Computed values

Crystal	Space group	Case	Functional	Atomic volume [Å³/atom]	measured
tetragonal WGeSi	I4mm	-	revPBE	14.7	-
monoclinic FeNa$_4$O$_3$	Cc	-	r2SCAN	14.6	volume = 14.99 Å³/atom (diffraction)
trigonal Al$_3$BiLa$_2$O$_9$	P$\bar{3}$m1	-	MACE-MPA-0 (machine-learned potential)	11.1	-
cubic barium titanate	-	-1.5% biaxial strain in the (110) plane	CHGNet 0.3.0 (machine-learned potential)	12.9	unstrained BaTiO3 (Pm-3m): volume = 12.89 Å³/atom (diffraction)
monoclinic lutetium niobate (LuNbO$_4$)	P2$_1$	-	PW91	12.0	-
monoclinic Pt$_2$TiZrSi$_4$	Pm	+0.75% biaxial strain in the (010) plane	PET-MAD-S 1.6 (machine-learned potential)	15.2	-
tetragonal Sn$_2$PbBaO$_6$	P4/mmm	-	PBEsol	13.8	-
orthorhombic MoTa$_2$CN$_2$	Amm2	-	PBE	11.5	-
HgSrN	P42/mmc	-	PBEsol	21.3	-
orthorhombic ordered Ge$_{0.5}$Si$_{0.5}$O$_2$	C222$_1$	-	r2SCAN	14.3	-
monoclinic NiCdCl$_4$	C2/m	-1.2% uniaxial strain along [010]	LDA	20.0	-
trigonal NaPSeTe	P3m1	at 4.5 GPa	PBE	28.4	-